Within DFT-r2SCAN, BKN2Na2 (#139) is found to have a cell volume per atom of 15.1 Å³ per atom. GdIn7Pt2 (#139) was studied in DFT-r2SCAN, where its cell volume per atom equals 22.9 Å³ per atom. CuKS (#62) was studied in DFT-HSE06, where its cell volume per atom equals 30.3 Å³ per atom. Within DFT-r2SCAN, GeSb2Ti4 (#140) is found to have a cell volume per atom of 19.0 Å³ per atom. Within DFT-r2SCAN, Bi2O5S (#1) is found to have a cell volume per atom of 14.5 Å³ per atom. Within DFT-r2SCAN, Ni2Se (#63) is found to have a cell volume per atom of 16.0 Å³ per atom. Experiment gives Nd2O3 (P321) a volume of 15.35 Å³/atom (diffraction). Within r2SCAN+rVV10, hexagonal Nd2O3 is found to have a cell volume per atom of 15.3 Å³ per atom. Ni2O15V8 (#15) was studied in r2SCAN+U, where its cell volume per atom equals 9.9 Å³ per atom. Within r2SCAN+rVV10, GeSc2Te (#194) (treated as non-magnetic) is found to have a cell volume per atom of 23.2 Å³ per atom. Within DFT-r2SCAN, Dy6OPt2 (#14) is found to have a cell volume per atom of 23.5 Å³ per atom. Within DFT-r2SCAN, Sr3CaO4 (Imm2) is found to have a cell volume per atom of 19.3 Å³ per atom. Within optB86b-vdW, AuBa3Ir (#11) is found to have a cell volume per atom of 34.7 Å³ per atom. Within r2SCAN+U, MnO6PtSe (#163) is found to have a cell volume per atom of 11.1 Å³ per atom. When W (Pm-3n) is measured, the volume is 16.42 Å³/atom (diffraction). W (Pm-3n) was studied in DFT-r2SCAN, where its cell volume per atom equals 16.1 Å³ per atom. Within DFT-r2SCAN, Sr2Ga3Sn (Fmmm) is found to have a cell volume per atom of 27.2 Å³ per atom. In the lab, CCaFO3Rb (P-62m) shows a volume of 15.51 Å³/atom (293 K, diffraction). CCaFO3Rb (#189) was studied in DFT-r2SCAN, where its cell volume per atom equals 15.3 Å³ per atom. ordered In0.5Al0.5O (#166) was studied in r2SCAN+rVV10, where its cell volume per atom equals 11.6 Å³ per atom. Ba3CdO4 (R-3c) was studied in DFT-r2SCAN, where its cell volume per atom equals 19.5 Å³ per atom. Within r2SCAN+rVV10, K3Se3Ti (#12) is found to have a cell volume per atom of 31.4 Å³ per atom. ordered SiTe0.5S0.5 (#26) was studied in DFT-r2SCAN, where its cell volume per atom equals 22.6 Å³ per atom. Experiment gives MoS2 (R3m) a volume of 17.61 Å³/atom (diffraction). 3R-MoS2 was studied in r2SCAN+rVV10, where its cell volume per atom equals 18.0 Å³ per atom. Co3Al2B2 (P2/m) was studied in DFT-r2SCAN, where its cell volume per atom equals 9.7 Å³ per atom. Within r2SCAN+rVV10, Cl3La3S (#214) is found to have a cell volume per atom of 27.4 Å³ per atom. Within DFT-HSE06, CuInSSe (#9) is found to have a cell volume per atom of 23.1 Å³ per atom.